Simulation summary

monoclinic Ca4Ni4Al (C2/m, monoclinic), +0.75% biaxial strain in the (010) plane by HISS → volume 20.8 Å³ per atom
monoclinic ordered InBr0.8I0.2 (C2/m, monoclinic) by DFT-LDA (remark: doubtful: it includes the strain energy of another functional's geometry) → formation energy -0.70 eV per atom
tetragonal ordered In0.2Al0.8As0.2Sb0.8 (I-4, tetragonal), at 1 GPa by DFT (PBEsol) (remark: doubtful) → electron effective mass 0.35 electron masses
L12 PtNi3 by DFT (PBEsol) → calculated band gap 0.00 eV
Ba2SnTe3 (C2/c), +1.5% biaxial strain in the (001) plane by AM05 → hole mass (harmonic mean over directions) 1.011 m_e
CoPdAu2In (P3m1), -2% uniaxial strain along [0001] by HISS → calculated band gap 0.00 eV
Hg2Mn2SeTe3 (P3m1) by PET-OMat-S (machine-learned potential) → formation energy -0.13 eV per atom
monoclinic Ag2CaSnO4 (P2/m, monoclinic), on the lattice of K2CaSnO4 by HSE06 hybrid DFT → calculated smallest direct gap 1.207 eV
orthorhombic Ga4Al3Sb4As3 (Imm2, orthorhombic) by r2SCAN meta-GGA → formation energy -0.31 eV per atom
rhombohedral Ba4O3 (R-3m, rhombohedral), at 4 GPa by DFT (PBEsol) → volume 23.5 Å³ per atom
monoclinic InSn2Sb3 (Cm, monoclinic) by r2SCAN meta-GGA → density of states within about 0.4 eV of the Fermi level 0.298 states/eV per atom
C6H10Br2HgN2S4 (P-1), at 3 GPa by r2SCAN meta-GGA → calculated band gap 3.08 eV
orthorhombic LuZrNO2 (I2_12_12_1, orthorhombic), at 8 GPa by HSE06 hybrid DFT → calculated smallest direct gap 4.053 eV
triclinic IAtCl2 (P-1, triclinic), at 1 GPa by HSE06+D3 → calculated band gap 1.27 eV
CdMn3Se2Te2 (R3m), at 1.5 GPa by PBEsol+DMFT (remark: not the ground state) → calculated band gap 0.51 eV
orthorhombic dichromium boride, +4.5% uniaxial strain along [100], other dimensions held by HSE06 hybrid DFT → calculated band gap 0.00 eV; vs experimental value: unstrained Cr2B (Fddd): band gap = 0 eV (a metal, no gap)
monoclinic NbPt2S4Se2 (C2/m, monoclinic) by HSE06+D3(BJ) → calculated band gap 0.00 eV
rhombohedral Sr2MgAsPO8 (R3m, rhombohedral) by mBJ → calculated band gap 6.01 eV
trigonal Li2ReBr6 (P-31m, trigonal) by r2SCAN meta-GGA (remark: not the ground state) → largest spin moment on one atom 2.201 μB
tetragonal PtNi8 (I4/mmm, tetragonal), spins ferromagnetic by N12 → calculated band gap 0.00 eV
trigonal In2Al4P5Sb (P3m1, trigonal), +0.5% biaxial strain in the (10-10) plane by PET-MAD-S 1.6 (machine-learned potential) → energy relative to the unstrained cell 0.531 meV/atom, mean in-plane stress, positive in tension 0.693 GPa
YNiSb (F-43m), -0.8% biaxial strain in the (001) plane by r2SCAN meta-GGA → volume 20.9 Å³ per atom; vs experimental value: unstrained YNiSb (F-43m): volume = 20.96 Å³/atom (diffraction)
monoclinic TiVPtS6 (Cm, monoclinic) by DFT-LDA → magnetic moment 0.11 μB per atom
orthorhombic CdGa3 (Cmmm, orthorhombic) by AM05 → density of states within about 0.2 eV of the Fermi level 0.340 states/eV per atom, mean Fermi velocity 12.16 10⁵ m/s